Calculated properties

formula, space group, experimental value, functional, remark, net magnetic moment μ [μB per atom]
FeGe(OH)6, P1, -, LDA, -, 0.3
C15 ZrCr2, Fd-3m, -, PBEsol, -, 0.0
full-Heusler Ru2VGe, -, -, r2SCAN+D3, -, 0.2
CuCd(SeO3)2, P21/c, -, LAK, -, 0.1
KEuGeS4, P21, -, vdW-DF-cx, -, 0.9
Mn2Mo3O8, P63mc, -, PBE+D3, D3 may have made this false, 0.0
tetragonal potassium dioxide, -, -, HSE06+D3, in its own antiferromagnetic order, 0.0
delafossite PdCrO2, -, -, PBE, in its own antiferromagnetic order, 0.0
KEuPSe4, P21/m, -, r2SCAN+D4, -, 1.0
MnBr2, P-3m1, -, vdW-DF2, in its own antiferromagnetic order, 0.0
α′-NaV2O5, -, -, r2SCAN0, in its own antiferromagnetic order, 0.0
9R-barium ruthenium trioxide, -, "BaRuO3 (3C cubic perovskite, Pm-3m): saturation moment per atom 0.16 μB", optB86b-vdW, in its own antiferromagnetic order, 0.0